First-principles data

TASK run on wolframite-type MgMoO4, (1 1 0) facet, 7.2 Å thick film finished: computed bandgap energy = 3.8 eV [experimental value: bulk MgMoO4 (C2/m): band gap = 4.97 eV (single crystal, optical absorption edge)]
DFT (r2SCAN) run on AgCu2Al2 in P4/mbm, neutral copper monovacancy, periodic cell with 40 atoms finished: DOS near EF (about ±0.4 eV) = 0.235 states/eV per atom
DFT (r2SCAN) run on Mn10FeCoNi8 in I4/m finished: V/N = 12 A^3/atom
PET-MAD-S 1.6 (machine-learned potential) run on PdAg8 in I4/mmm, (1 1 0) facet, 12.1 Å thick film finished: surface energy γ = 1.0 J m-2
DFT (PBEsol) run on ScFeCo2Sb2 in Pmn21, (0 1 0) facet, 8.2 Å thick film finished: DOS near EF (about ±0.2 eV) = 0.736 states/eV per atom, spin polarization ratio near the Fermi energy = 3.75 %, maximum local spin moment = 2.604 μB
DFT (r2SCAN) run on Zn2Cr3AlSe8 in R-3m, neutral Zn-on-Cr antisite, 28-atom cell (remark: doubtful: the moment doesn't fit the electron count, so bands are partly filled on this k-mesh) finished: total spin magnetic moment of the cell = 14.16 μB, maximum local spin moment = 3.033 μB
SOGGA run on VPtAl2 in P4/mmm, gold replacing platinum, 1 out of 8 (remark: doubtful: the average over energy may be far from the value at the Fermi level itself, and can even change the other way) finished: DOS near EF (about ±0.4 eV) = 0.757 states/eV per atom
PBEsol+SOC run on K2FeNiCl6 in C2 (remark: doubtful: the cell and its end members may not have kept one structure) finished: energy of mixing ΔE_mix (reference states: KFeCl3 and KNiCl3, both in space group C2/m) = -14.18 meV/atom
DFT (r2SCAN) run on IrNi3CuAl5 in P4mm, (1 1 0) facet, 4.1 Å thick film finished: workfunction = 4.8 eV
vdW-DF-cx run on ordered RbCl0.8I0.2 in I4/mmm (remark: doubtful: it includes the strain energy of another functional's geometry) finished: formation energy from the elements = -2.0 eV per atom
DFT (r2SCAN) run on Mg5CuZn4 in P4/mmm, neutral Zn vacancy (8-fold site), 40-atom cell finished: mean outward displacement of first-shell atoms from the defect site = -0.083 angstrom, maximum atomic displacement in the host lattice = 0.129 angstrom
hybrid DFT (HSE06) run on BaSn2O3 in C2/c finished: computed bandgap energy = 1.7 eV
DFT (r2SCAN) run on Sc3Ir2In3 in P-62m, (10-10) surface, 12.8 Å film finished: workfunction = 3.5 eV
OFR2 run on ZnSbN in Cm (remark: doubtful: the average over energy may be far from the value at the Fermi level itself, and can even change the other way) finished: DOS near EF (about ±0.4 eV) = 0.199 states/eV per atom
BEEF-vdW run on ZrTa2N in P4/nmm, (1 0 0) facet, 9.9 Å thick film finished: workfunction = 3.8 eV
rMS-RPBEl run on MgRu2Al3, (110) film, about 9 Å thick (on the ordered crystal's own axes), with Ga for the outermost Al finished: DOS near EF (about ±0.2 eV) = 0.427 states/eV per atom